Computed values

Crystal & Space group & System & Method & Result & measured \\
\hline
S$_8$SnTiWZr & P-1, no. 2 & - & r2SCAN & frequency of the lowest Γ-point optical mode (negative values denote imaginary frequencies) 31.29 cm⁻¹ & - \\
B$_8$CdTa$_3$ & P6/mmm, no. 191 & - & SevenNet-0 (machine-learned potential) & frequency of the lowest Γ-point optical mode (negative values denote imaginary frequencies) -131.5 cm⁻¹ & - \\
IrNbTaV & F-43m, no. 216 & - & PET-OMAD-S (machine-learned potential) & frequency of the lowest Γ-point optical mode (negative values denote imaginary frequencies) 148.4 cm⁻¹ & - \\
BaCu$_2$HfS$_4$ & I222, no. 23 & under uniaxial strain of +1.2% in the [100] direction & PBEsol & frequency of the lowest Γ-point optical mode (negative values denote imaginary frequencies) -27.24 cm⁻¹; mean electronic dielectric constant ε$_∞$ 7.200; static refractive index n(0) averaged over directions 2.683 & - \\
Bi$_2$MgTe$_4$ & R-3m, no. 166 & strained +3.6% in shear between [0001] and [1-100] & SevenNet-l3i5+D3(BJ) (machine-learned potential) & frequency of the lowest Γ-point optical mode (negative values denote imaginary frequencies) 29.51 cm⁻¹ & - \\
FHOZn & Pnma, no. 62 & - & PET-OMat-S (machine-learned potential) & frequency of the lowest Γ-point optical mode (negative values denote imaginary frequencies) 61.61 cm⁻¹ & - \\
ordered Ga$_{0.8}$Al$_{0.2}$N & Imm2, no. 44 & - & PBEsol & frequency of the lowest Γ-point optical mode (negative values denote imaginary frequencies) 123.3 cm⁻¹; directionally averaged lattice thermal conductivity κ$_L$ at 300 K 100.5 W/m·K; orientation-averaged phonon thermal conductivity at 300 K for isotopically pure material 109.2 W/m·K & - \\
AsLi$_3$Se$_4$ & P-43m, no. 215 & - & SevenNet-0 (machine-learned potential) & frequency of the lowest Γ-point optical mode (negative values denote imaginary frequencies) 59.12 cm⁻¹ & - \\
CdO$_6$SeSn & P312, no. 149 & - & LDA & frequency of the lowest Γ-point optical mode (negative values denote imaginary frequencies) 109.8 cm⁻¹ & - \\
MgS$_6$V$_2$ & C2/m, no. 12 & -3% isotropic strain within the (001) plane & PBEsol & frequency of the lowest Γ-point optical mode (negative values denote imaginary frequencies) 77.32 cm⁻¹ & - \\
AlCaMgZn & F-43m, no. 216 & external pressure of 6 GPa & LDA & frequency of the lowest Γ-point optical mode (negative values denote imaginary frequencies) 141.6 cm⁻¹ & - \\
Sc2ZrSe4 & Cmmm & - & PET-OMat-S (machine-learned potential) & frequency of the lowest Γ-point optical mode (negative values denote imaginary frequencies) 84.04 cm⁻¹ & - \\
Cu$_3$SnSr$_2$ & R-3m, no. 166 & - & PBEsol & frequency of the lowest Γ-point optical mode (negative values denote imaginary frequencies) -32.64 cm⁻¹ & - \\
BiLu$_2$O$_6$Y & R3, no. 146 & - & PBEsol & frequency of the lowest Γ-point optical mode (negative values denote imaginary frequencies) 101.9 cm⁻¹; mean electronic dielectric constant ε$_∞$ 5.019; static refractive index n(0) averaged over directions 2.240; birefringence n$_∥$ − n$_⊥$ relative to the optic axis -0.060 & - \\
CdF$_6$K$_2$ & Fm-3m, no. 225 & lattice fixed to that of Rb$_2$CdF$_6$ & HSE06 & frequency of the lowest Γ-point optical mode (negative values denote imaginary frequencies) -272.5 cm⁻¹ & - \\
AlO$_6$Pb$_2$Ta & Fm-3m, no. 225 & external pressure of 6 GPa & r2SCAN & frequency of the lowest Γ-point optical mode (negative values denote imaginary frequencies) 55.78 cm⁻¹ & - \\
Al$_2$B$_3$P$_2$Sb$_3$ & R3m, no. 160 & - & PBEsol & frequency of the lowest Γ-point optical mode (negative values denote imaginary frequencies) 60.15 cm⁻¹ & - \\
In2AlP2Bi & P-3m1 & - & PBEsol & frequency of the lowest Γ-point optical mode (negative values denote imaginary frequencies) 48.35 cm⁻¹ & - \\
ordered Sn$_{0.5}$Ge$_{0.5}$S & Pm, no. 6 & - & rev-vdW-DF2 & frequency of the lowest Γ-point optical mode (negative values denote imaginary frequencies) 75.59 cm⁻¹ & - \\
AsB$_2$In$_4$N$_4$P & Cm, no. 8 & - & PBEsol & frequency of the lowest Γ-point optical mode (negative values denote imaginary frequencies) 77.36 cm⁻¹ & - \\
Fe$_3$PbSn$_2$ & P-6m2, no. 187 & - & PBEsol & frequency of the lowest Γ-point optical mode (negative values denote imaginary frequencies) 78.70 cm⁻¹ & - \\
Al$_3$AsInP$_3$ & P3m1, no. 156 & lattice fixed to that of InAl$_3$P$_3$Sb & PBEsol & frequency of the lowest Γ-point optical mode (negative values denote imaginary frequencies) 57.46 cm⁻¹ & - \\
LiTiRhPb & F-43m & - & PBEsol & frequency of the lowest Γ-point optical mode (negative values denote imaginary frequencies) 164.5 cm⁻¹; mean electronic dielectric constant ε$_∞$ 22.79; static refractive index n(0) averaged over directions 4.774; birefringence n$_∥$ − n$_⊥$ relative to the optic axis 0.000 & - \\
gallium mononitride & - & strained +3% in shear between [0001] and [1-100] & r2SCAN & frequency of the lowest Γ-point optical mode (negative values denote imaginary frequencies) 136.6 cm⁻¹; directionally averaged lattice thermal conductivity κ$_L$ at 300 K 228.3 W/m·K; 300 K lattice thermal conductivity (LTC) transverse to the c axis 232.5 W/m·K; lattice thermal conductivity κ$_L$ along c at 300 K 219.9 W/m·K; orientation-averaged phonon thermal conductivity at 300 K for isotopically pure material 318.0 W/m·K & GaN (P63mc): thermal conductivity 2 W/(cm K) (single crystal, 1e+18 carriers per cm³, in the basal plane, 298 K, n-type, laser flash); unstrained GaN (wurtzite, P63mc): thermal conductivity 2.3 W/(cm K), or 230 W/(m K) (298 K), thermal conductivity 225 W/(m K) (along c, low defect density, natural isotopes) \\
ordered BeSe$_{0.5}$Te$_{0.5}$ & I-42d, no. 122 & (100) biaxial strain, ε$_∥$ = +2.25%, ε$_⊥$ = 0 & PBEsol & frequency of the lowest Γ-point optical mode (negative values denote imaginary frequencies) 109.4 cm⁻¹; mean electronic dielectric constant ε$_∞$ 6.885; static refractive index n(0) averaged over directions 2.624 & - \\
ε-InSe & P-6m2 & at 6 GPa & r2SCAN+D3(BJ) & frequency of the lowest Γ-point optical mode (negative values denote imaginary frequencies) 33.40 cm⁻¹; lattice thermal conductivity κ$_L$ along c at 300 K 5.108 W/m·K & InSe (R3m) at ambient pressure: thermal conductivity 0.76 W/(m K) (along c, 295 K, time-domain thermoreflectance) \\
ilmenite-type LiNbO3 & R-3 & +1.5% shear strain between [1-100] and [11-20] & HSE06 & frequency of the lowest Γ-point optical mode (negative values denote imaginary frequencies) 162.1 cm⁻¹ & - \\
HfPt$_4$ & I4/m, no. 87 & lattice fixed to that of VPt$_4$ & PBEsol & frequency of the lowest Γ-point optical mode (negative values denote imaginary frequencies) 125.6 cm⁻¹ & - \\
Zr6PtSb2 & P-62m & +3.6% biaxial strain in the (11-20) plane, other dimensions held & SevenNet-l3i5 (machine-learned potential) & frequency of the lowest Γ-point optical mode (negative values denote imaginary frequencies) 53.58 cm⁻¹ & - \\
AgAl$_6$Ca & P4/mmm, no. 123 & - & PET-OMat-S (machine-learned potential) & frequency of the lowest Γ-point optical mode (negative values denote imaginary frequencies) 71.80 cm⁻¹ & - \\
Ag$_2$BaMg & R-3m, no. 166 & - & MACE-MPA-0 (machine-learned potential) & frequency of the lowest Γ-point optical mode (negative values denote imaginary frequencies) 57.38 cm⁻¹ & - \\
RbKMg2As2 & P4mm & - & PBEsol & frequency of the lowest Γ-point optical mode (negative values denote imaginary frequencies) 78.61 cm⁻¹ & - \\